DFT results

NbW$_{3}$S$_{7}$Se (space group P3m1) by r²SCAN+D3(BJ) -> V/N 18.6 Å^3/atom
NaTaO$_{3}$ (space group R$\bar{3}$) by PET-MAD-S 1.6 (machine-learned potential) -> V/N 12.8 Å^3/atom; vs experiment: NaTaO3 (Pnma): volume 12.54 Å³/atom (diffraction)